crystal & symmetry & case & functional & remark & result & experiment \\
\hline
indium gallium aluminum nitride In2GaAlN4 & P3m1, trigonal & 10% unlike-species pairs, P3m1 ordering & WC & doubtful: it includes the strain energy of another functional's geometry & E_form -0.59 eV/atom & - \\
WTaIr2Co4 intermetallic & Amm2, orthorhombic & - & r2SCAN & - & density of electronic states g(E) within roughly 0.2 eV on either side of the Fermi level 0.383 states/eV per atom; spin polarisation near the Fermi level -18.51 %; largest single-site spin moment (m_max) 1.131 μ_B & - \\
indium aluminum nitride In2AlN3 & Cmc21, orthorhombic & +2.25% biaxial strain parallel to (100) & PBEsol & - & lattice parameter a 3.308 Å; b 18.03 Å; lattice parameter c 5.616 Å; theoretical density 5.923 g/cm³; mean distance to the closest neighbouring atom 1.999 Å; shortest center-to-vertex distance in the In coordination polyhedron 2.148 Å & - \\
BiGaO2Te & I4mm, tetragonal & - & SevenNet-l3i5 (machine-learned potential) & - & E_form -0.87 eV/atom & - \\
3C-SiC & F-43m & +1% biaxial strain in the (111) plane & PBEsol & - & strain energy 3.691 meV per atom; average in-plane normal stress (+ tensile, − compressive) 5.677 GPa & - \\
hafnium nitride HfN & Fm-3m, cubic & at a pressure of 9 GPa & LAK & - & mean atomic volume 11.4 Å³ per atom & HfN (Fm-3m) at ambient pressure: volume 11.53 Å³/atom (diffraction) \\
HfTi2SiO8 & C2/m, monoclinic & +1% biaxial strain parallel to (001) & MACE-MPA-0 (machine-learned potential) & - & strain energy 2.229 meV per atom; average in-plane normal stress (+ tensile, − compressive) 3.434 GPa & - \\
Ge3Sc2Se3Te3 & C2/m, monoclinic & ε_[001] = +0.8%, uniaxial & PET-OMat-S (machine-learned potential) & - & mean atomic volume 26.4 Å³ per atom & - \\
Os2AgZn4Ga intermetallic & R-3m, rhombohedral & in the unit cell of Os2MgZn4Ga & PBE & - & density of electronic states g(E) within roughly 0.2 eV on either side of the Fermi level 0.370 states/eV per atom & - \\
MgPb2TeO6 & Fm-3m & - & PBEsol & - & E_form -1.51 eV/atom & - \\
Ti3Hf2C2N3 & R3m, rhombohedral & under biaxial strain of +2.4% in the (0001) plane, other dimensions fixed & PBE & - & density of electronic states g(E) within roughly 0.2 eV on either side of the Fermi level 0.299 states/eV per atom; strain energy 22.78 meV per atom; average in-plane normal stress (+ tensile, − compressive) 13.61 GPa & - \\
ordered Ga1.5Al0.5O3 & Cm, monoclinic & +1.6% biaxial strain parallel to (001) & PET-OMat-S (machine-learned potential) & - & mean atomic volume 11.0 Å³ per atom & - \\
SnS2 & - & sheet, +3% biaxial strain in its plane & PBEsol & - & effective mass of electrons 0.39 m0 & - \\
magnesium lead selenide Mg2Pb3Se5 & I4/mmm, tetragonal & ε_[100] = +1.6%, uniaxial & optB88-vdW & - & mh* (harmonic average over directions) 0.216 m0 & - \\
vanadium platinum telluride VPtTe4 & P2/m, monoclinic & under biaxial strain of +3% in the (100) plane, other dimensions fixed & PBE+D3(BJ) & - & magnetic moment 0.28 μB per atom & - \\
V4AlSe8 & F-43m & on the lattice of V4AlS8 & PBE & - & magnetic moment 0.37 μB per atom & - \\